DFT results

Ti<sub>2</sub>PSe<sub>2</sub>, two-dimensional crystal
functional: rVV10
workfunction: 5.4 eV

Mo<sub>3</sub>Mg (Pm-3n)
functional: PET-OMat-S (machine-learned potential)
volume per atom: 16 Å3/atom

cubic perovskite BaNbO<sub>3</sub> (Pm-3m)
functional: SCAN+rVV10
volume per atom: 14 Å3/atom
lab value: volume = 13.18 Å³/atom (diffraction)

YAuO2 (P63/mmc)
functional: DFT (PBEsol)
remark: doubtful
direction-averaged hole mass m<sub>h</sub> (harmonic mean): 0.787 m_0

PtIn<sub>2</sub> (Fm-3m)
functional: DFT (PBEsol)
E<sub>f</sub>: -0.5 eV/atom

tetragonal Ba2HFI2 (P-4m2), 1/1 superlattice
functional: DFT-LDA
E<sub>f</sub>: -2.5 eV/atom

MgCdSc4O2 (R-3m), 1 + 1 superlattice
functional: r2SCAN meta-GGA
E<sub>f</sub>: -1.6 eV/atom

HfNb2 (Cmcm)
functional: r2SCAN meta-GGA
volume per atom: 19 Å3/atom

RbKCu2C4 (P-4m2), 1 + 1 superlattice
functional: DFT-LDA
remark: doubtful: it relaxed to a cell whose proportions differ from the given one's by over 8%
average electron effective mass: 0.37 m_0

MgYCuAsP (P3m1), (2,2) superlattice
functional: HSE12s
computed E<sub>g</sub>: 0.6 eV

Sr<sub>2</sub>AgPdAu<sub>8</sub> (P-6m2), (1,1) superlattice
functional: r2SCAN meta-GGA
E<sub>f</sub>: -0.5 eV/atom

Cu<sub>4</sub>Ge<sub>2</sub>Se<sub>3</sub>S<sub>3</sub> (Pmm2), (1,1) superlattice
functional: HSE06 hybrid DFT
remark: doubtful: it includes the strain energy of another functional's geometry
E<sub>f</sub>: -0.4 eV/atom

AgPtCu<sub>2</sub> (P2/m), (1,1) superlattice
functional: WC
density of states N(E) averaged over approximately E<sub>F</sub> ± 0.4 eV: 0.377 states/eV per atom

PdPtNi<sub>2</sub>Ge<sub>2</sub> (P2<sub>1</sub>/m), (2,2) superlattice
functional: DFT (PBEsol)
density of states N(E) averaged over approximately E<sub>F</sub> ± 0.4 eV: 0.246 states/eV per atom

MnCrS<sub>4</sub> (P-3m1), (2,2) superlattice
functional: PBEsol+DMFT
largest screened d-shell local moment in the paramagnetic phase: 1.321 Bohr magnetons
largest instantaneous d-electron local moment: 2.251 Bohr magnetons
quasiparticle mass enhancement: 2.904

Y<sub>4</sub>C<sub>2</sub>SeS (R3m), (2,2) superlattice
functional: r2SCAN meta-GGA
computed E<sub>g</sub>: 0.6 eV